Calculated properties

PBE0 run on PtSnS₄ (#156) finished: computed band gap Eg = 2.06 eV
DFT (PBEsol) run on SOD-MgO finished: computed band gap Eg = 2.80 eV; vs observed: MgO (Fm-3m): band gap 7.7 eV (direct, optical)
HSE06@PBE run on ordered GaSe₀.₅S₀.₅ (#187), -2.4% uniaxial strain along [11-20], other dimensions held finished: computed band gap Eg = 1.91 eV
PBE+D3 run on ordered Ga₀.₅In₀.₅N (#156) finished: computed band gap Eg = 0.36 eV; vs observed: Ga0.5In0.5N (alloy, wurtzite, P63mc): band gap 1.75 eV (film, 295 K, optical absorption)
r2SCAN meta-GGA run on Zn₂MgTe₃ (#44), +3% biaxial strain in the (001) plane, other dimensions held finished: computed band gap Eg = 1.80 eV
HSEsol run on SnTiPbSrO₆ (#119) finished: computed band gap Eg = 4.27 eV
PBE0@PBE run on MoWSeTe₃ (#156) finished: computed band gap Eg = 1.68 eV
r2SCAN meta-GGA run on VSSe (#186), on the lattice of MoSSe finished: computed band gap Eg = 0.00 eV
DFT (PBEsol) run on NiRu₂TiSi₄ (#6) finished: computed band gap Eg = 0.00 eV
GW (G0W0 from PBE) run on AlN finished: computed band gap Eg = 5.65 eV; vs observed: band gap 6.2 eV (wurtzite, 300 K, direct)
optB88-vdW run on NiCoRuSi₆ (#156), -1.5% biaxial strain in the (0001) plane finished: computed band gap Eg = 0.00 eV
optB88-vdW run on WMoTeSe3 (P1) finished: computed band gap Eg = 0.83 eV